Calculations on Nb substituting for Os in OsClBr3 [Cc] (1 in 6) with r2SCAN+rVV10 yield a total magnetic moment per cell of 9 μB and a largest atomic spin magnetic moment of 1.212 μB.
With r2SCAN+rVV10, we obtain for Mo_In (6-fold site) in rhombohedral In₃Se₄ [R3̄m] (1 of 12 replaced) a DOS within ~0.4 eV of EF of 0.258 states/eV per atom, a spin polarisation in the vicinity of the Fermi level of -0.62 % and a largest atomic spin magnetic moment of 2.312 μB.
With hybrid DFT (HSE06), we obtain for a (010) film of La3RuSn (about 7 Å thick (on the ordered crystal's own axes)) a DOS within ~0.2 eV of EF of 0.556 states/eV per atom.
Calculations on a slab cut parallel to the (100) plane of Nb₂Se (thickness of about 14 Å, with substitution of the outermost Nb by V) with hybrid DFT (HSE06) yield a calculated bandgap energy of 0.00 eV.
With DFT (r2SCAN), we obtain for Mn_Ni in trigonal AgAl₆Cu₂Ni [P3m1] (1 of 4 replaced) a substitution energy of 0.95 eV.
Calculations on Bi substituting for Sn in Zn2SnSiO6 [C2] (1 in 4) with PBEsol+D3(BJ) yield a total magnetic moment per cell of 1 μB and a largest atomic spin magnetic moment of 0.205 μB.
Calculations on Pb_Fe⁰ in rhombohedral FeLiO₆Pb₂ [R3] (40 atoms per supercell, pure elements as reference) with TPSS (remark: doubtful: it includes the strain energy of another functional's geometry) yield a defect formation energy of 2.24 eV.
Experiment gives ZrO2 (P21/c) a volume of 11.88 Å³/atom (diffraction). Calculations on m-zirconia with r2SCAN+D3(BJ)-ATM yield an atomic volume of 11.7 Å³ per atom.
With DFT-LDA, we obtain for tetragonal Al₂CaZn₂ [P4/nmm] (remark: doubtful) a DOS within ~0.2 eV of EF of 0.337 states/eV per atom.
Calculations on Ge_Sb (site 4 of 4) in tetragonal Al₂Ga₅Sb₇ [I4̄m2] (1 of 14 replaced) with hybrid DFT (HSE06) yield a substitution energy of 0.99 eV.
Calculations on rhombohedral AlMo₄TiW₂ [R3̄m] with vdW-DF-C09 yield a DOS within ~0.4 eV of EF of 0.800 states/eV per atom.
Calculations on As_Se (site 2 of 4) in monoclinic RuSe₈Ta₃ [Cm] (1 of 16 replaced) with OFR2 yield a DOS within ~0.4 eV of EF of 0.442 states/eV per atom.
Calculations on a neutral vanadium interstitial in trigonal Bi₂Hf₃VZr₃ [P31m] (27-site supercell) with DFT (r2SCAN) (remark: doubtful: the average over energy may be far from the value at the Fermi level itself, and can even change the other way) yield a DOS within ~0.4 eV of EF of 0.784 states/eV per atom.
With DFT (r2SCAN), we obtain for monoclinic Ge₅Nb₂SiW [C2] a transverse sound velocity vt of the polycrystalline aggregate of 3.754 km/s and a Debye temperature (elastic) of 494.9 K.
Calculations on As_S (next to 1 Mn and 2 Ti) in monoclinic MnS₄Ti [P2/m] (1 of 24 replaced) with DFT (r2SCAN) yield a DOS within ~0.4 eV of EF of 0.239 states/eV per atom, a spin polarisation in the vicinity of the Fermi level of 30.02 %, a total magnetic moment per cell of 17.1 μB and a largest atomic spin magnetic moment of 3.051 μB.
Calculations on Zn_Cu in orthorhombic CuMgO₄Pd [Imma] (1 of 4 replaced) with DFT (PBEsol) (remark: doubtful: the moment doesn't fit the electron count, so bands are partly filled on this k-mesh) yield a total magnetic moment per cell of 2.817 μB and a largest atomic spin magnetic moment of 0.587 μB.